First-principles data

Q: What does revPBE+D3(BJ) give for In5GaSbBi5 (Pmm2, #25) (+2% uniaxial deformation along [010])?
A: The calculated electronic band gap is 0.00 eV.

Q: What does PBE+D3(BJ) give for Pb4C3Ge (Amm2)?
A: The average DOS within approximately ±0.2 eV of the Fermi level is 0.161 states/eV per atom.

Q: What does DFT-PBEsol give for a nanosheet of aluminum nitride?
A: The VBM depth below vacuum is 5.42 eV.

When unstrained SiC (P3m1) is measured, the volume is 10.34 Å³/atom (diffraction).
Q: What does Tersoff (force field) give for 10H-silicon carbide (P3m1, #156) (+1% uniaxial deformation along [1-100])?
A: The V/N is 9.9 Å³/atom.

Q: What does PET-OMat-S (machine-learned potential) give for Sr2HfTiO6 (P4/mmm, #123) (+0.5% uniaxial deformation along [100])?
A: The energy difference ΔE with respect to the unstrained lattice is 0.266 meV/atom and the uniaxial stress (tension positive) is 1.254 GPa.

Task: estimate the MACE-MPA-0 (machine-learned potential) result for SnSiO4 (F-43m).
Answer: v_L (polycrystal) 7.276 km s⁻¹, isotropic aggregate V_S 3.161 km s⁻¹ and Debye temperature from elastic constants 374.1 K

Task: estimate the DFT-r2SCAN result for SrPd2AsGe (I4mm, #107).
Answer: V/N 19.8 Å³/atom

As measured, unstrained CoFe (Pm-3m) has a volume of 11.66 Å³/atom (diffraction).
Q: What does MEAM (force field) give for CoFe (R-3m, #166) (+1.5% uniaxial deformation along [0001])?
A: The V/N is 11.6 Å³/atom.

Q: What does HSE06@PBE give for BeCd3S2Se2 (P3m1, #156)?
A: The calculated E_g (direct) is 1.811 eV.

Q: What does PBEsol0 give for SrMgTi2O6 (I4mm, #107)?
A: The calculated E_g (direct) is 4.963 eV.

Q: What does LAK give for Ge2SSe3 (C2)?
A: The calculated electronic band gap is 2.38 eV.

Q: What does DFT-PBEsol give for CaSc2HfO6 (P4/mmm, #123)?
A: The ΔH_f is -2.91 eV/atom.

Task: estimate the DFT-r2SCAN result for YSc2N3 (C2/m) (+1.5% biaxial strain in the (001) plane).
Answer: V/N 12.8 Å³/atom

Q: What does PET-MAD-S 1.6 (machine-learned potential) give for 1T-rhodium ditelluride (P-3m1, #164) (under biaxial strain of -2.4% in the (0001) plane)?
A: The energy difference ΔE with respect to the unstrained lattice is 7.320 meV/atom and the average in-plane stress (tensile positive) is -1.805 GPa.

Q: What does DFT-HSE06 give for LiMnAsO4 (Pnma) (+1% uniaxial strain along [001]) (remark: not the ground state)?
A: The magnetization M is 0.71 Bohr magnetons per atom.

Q: What does DFT (LDA) give for Si3GeSn2 (Imm2)?
A: The average DOS within approximately ±0.2 eV of the Fermi level is 0.078 states/eV per atom.